Formula & Space group & Case & Method & Remark & Result & experimental value \\
\hline
Ga$_{4}$In$_{4}$SSe$_{7}$ & P1 & neutral $\mathrm{V_{Se}}$ (site 7 of 7), supercell size: 32 atoms, reference: pure elements & r2SCAN+D3(BJ) & - & formation energy E$_{f}$ 2.43 eV & - \\
Sr$_{6}$N$_{2}$OF$_{3}$ & C2/m & neutral $\mathrm{V_{F}}$ (site 1 of 2), simulation box of 36 atoms & r2SCAN & - & mean outward relaxation of the nearest neighbours around the defect 0.009 Å; greatest distance moved by any host atom 0.173 Å & - \\
Cu2MoSe4 & - & W substituting for Mo in a sheet, 1 in 4 & HSE06 & - & calculated largest spacing between adjacent energy levels near the Fermi level 1.762 eV; calculated energy gap between occupied and unoccupied states 1.762 eV & - \\
KV3Sb5 & P6/mmm & neutral V vacancy, 27-atom cell & PBEsol & - & density of states N(E) averaged over approximately E$_{F}$ ± 0.4 eV 0.570 states/eV per atom & - \\
ZrTe2 & C2/m & (010) surface, 3.9 Å film & PBEsol & - & specific surface energy 0.56 J/m^2 & - \\
Al$_{2}$RuTi & F$\bar{4}$3m & $\mathrm{Zr_{Ti}}$, sublattice concentration 1/16 & HSE06 & - & calculated largest spacing between adjacent energy levels near the Fermi level 0.814 eV; calculated energy gap between occupied and unoccupied states 0.814 eV & - \\
Cu3Au-type Pt$_{3}$Cr & - & $\mathrm{Hf_{Pt}}$, sublattice concentration 1/24 & r2SCAN & - & cell parameter a 3.913 Å; mean dopant–neighbour distance over the 12 closest atoms 2.779 Å; lattice volume change on a per-atom basis 1.507 % & - \\
PdSc$_{2}$Mg$_{2}$ & I4/mmm & (110) surface plane, d$_{slab}$ = 6.9 Å & r2SCAN & - & WF 3.45 eV & - \\
Cu$_{4}$Sc$_{3}$Y & P4/mmm & neutral $\mathrm{V_{Sc}}$ (site 3 of 3), supercell size: 32 atoms, reference: pure elements & PET-MAD-S 1.6 (machine-learned potential) & - & formation energy E$_{f}$ 2.87 eV & - \\
AlAg$_{4}$La$_{5}$ & P4/mmm & (110) surface plane, d$_{slab}$ = 10.6 Å & PBEsol & - & WF 2.85 eV & - \\
BaTiO3 & C2221 & Sc substituting for Ti (site 2 of 2), 1 in 6 & PBEsol & - & net magnetic moment of the simulation cell (spin only) 0.933 μ_B; maximum local spin moment 0.159 μ_B & - \\
Ba2HfS2Se2 & I4/mmm & - & r2SCAN+rVV10 & doubtful & directionally averaged hole effective mass (harmonic mean) 0.609 mₑ & - \\
NbNiSn & F-43m & - & r2SCAN+rVV10 & - & volume per atom 17.6 Å^3/atom & - \\
Ta$_{3}$ZrSi$_{4}$C$_{8}$ & P1 & - & SevenNet-l3i5 (machine-learned potential) & - & largest normal-mode wavenumber at the simulation cell's Brillouin-zone center 808.1 cm^-1; mixing energy relative to TaSiC$_{2}$ and ZrSiC$_{2}$ in the Cm structure -14.03 meV atom⁻¹ & - \\
GaZn$_{3}$O$_{4}$ & I$\bar{4}$2m & neutral $\mathrm{Zn_{Ga}}$, simulation box of 32 atoms & r2SCAN & - & mean outward relaxation of the nearest neighbours around the defect 0.094 Å; greatest distance moved by any host atom 0.095 Å & - \\
Co$_{5}$LaP$_{3}$ & Cmcm & - & optPBE-vdW & - & density of states N(E) averaged over approximately E$_{F}$ ± 0.4 eV 0.793 states/eV per atom & - \\
LuVO4 & C2/c & Bi substituting for V, 1 in 4 & r2SCAN & doubtful & substitutional energy 6.91 eV & - \\
Ba2Al7Ge & P-4m2 & neutral C interstitial, 40-atom cell & mBEEF & - & density of states N(E) averaged over approximately E$_{F}$ ± 0.4 eV 0.243 states/eV per atom & - \\
Sn$_{2}$Zr$_{4}$CN & P$\bar{3}$m1 & (11$\bar{2}$0) surface plane, d$_{slab}$ = 6.6 Å & LDA & doubtful: it includes the strain energy of another functional's geometry & specific surface energy 2.05 J/m^2 & - \\
Ti$_{4}$HfC$_{2}$N$_{3}$ & R3m & $\mathrm{Nb_{Ti}}$ (site 3 of 4), sublattice concentration 1/16 & HSE06 & - & substitutional energy 1.06 eV & - \\
SnCa$_{4}$P & P4/mmm & (101) surface plane, d$_{slab}$ = 12.3 Å & LDA & doubtful: it includes the strain energy of another functional's geometry & specific surface energy 0.60 J/m^2 & - \\
ordered PtS$_{0.75}$Se$_{1.25}$ & - & $\mathrm{Sb_{Pt}}$ (site 3 of 4) in a sheet, sublattice concentration 1/12 & rev-vdW-DF2 & doubtful & WF 4.54 eV & - \\
velikite (SnHgCu$_{2}$S$_{4}$) & - & $\mathrm{Cd_{Cu}}$, 12.5% Cd-doped & HSE06 & - & calculated largest spacing between adjacent energy levels near the Fermi level 0.559 eV; calculated energy gap between occupied and unoccupied states 0.000 eV & undoped SnHgCu2S4 (I-42m): band gap 0.9 eV (powder, diffuse reflectance) \\
AuCaAs & P6$_{3}$mc & (11$\bar{2}$0) surface plane, d$_{slab}$ = 6.6 Å & HISS & - & calculated direct band gap 2.273 eV & - \\